Computed values

Compound, Space group, Method, V/N [Å^3/atom], observed
Br6CdRbSb, P312, r²SCAN+rVV10, 36.4, -
BaPtBiAs, Cmcm, r²SCAN+rVV10, 26.5, -
yttrium selenide fluoride, Cmcm, r2SCAN, 21.9, YSeF (Pnma): volume = 21.28 Å³/atom (diffraction)
Ti4CrBi2, I4/mcm, r2SCAN, 20.2, -
C11H8FN3O, Pc, r²SCAN+rVV10, 9.4, "volume = 9.96 Å³/atom (173 K, diffraction)"
Al2MnNi, P4/mmm, r2SCAN, 12.7, -
HfP6Y5, C2/m, r2SCAN, 21.9, -
B12Cl12Sr, P31c, r2SCAN, 21.0, -
AmO10Pa4, R-3m, r2SCAN, 13.6, -
CoFeMg, Imma, r2SCAN, 13.9, -
Fe2Ni21B6, Fm-3m, r2SCAN, 9.6, -
Al4AuRuY2, Amm2, r2SCAN, 19.3, -
TbAl3, R-3m, r2SCAN, 19.4, -
BiCZr6, R-3, r2SCAN, 21.4, -
Ca3In3Ga, C2/m, r2SCAN, 28.0, -
F6InPdTl, C2, r2SCAN, 18.9, -
S2SeSn3, C2/c, r²SCAN+rVV10, 25.0, -
NdPtAl, Pnma, r2SCAN, 20.9, -
Mn3Ni12Sn, P4/mmm, r2SCAN, 11.6, -
Br8KLi2Pa, C2/m, r²SCAN+rVV10, 33.4, -
Ga2Pt2Zn, P-3m1, r2SCAN, 16.1, -
Ba5Ag5Zn2, C2/m, r2SCAN, 32.6, -
CaBi2, Cmcm, r²SCAN+rVV10, 30.6, volume = 30.82 Å³/atom (diffraction)
AlMnO5P, P2_1/c, r²SCAN+U, 13.1, -